stannite Cu2ZnGeSe4, on the r2SCAN structure by LAK -> calculated minimum direct band gap 0.35 eV; vs experiment: Cu2ZnGeSe4 (I-4): band gap 1.38 eV (powder, diffuse reflectance)
B19 TiPd in Pmma by BEEF-vdW -> mean atomic volume 15.9 Å³ per atom; vs experiment: TiPd (Pm-3m): volume 16.08 Å³/atom (diffraction)
CsCl-type TlBr in Pm-3m by RPBE -> unit-cell parameter a 4.203 Å; vs experiment: a = 3.97 Å (CsCl type, 298 K)
C15 CaAl2 in Fd-3m by PET-MAD, Reuss's bound at 300 K, on a structure that the potential relaxed and DFT didn't -> B_0 53 GPa; vs experiment: bulk modulus 47 GPa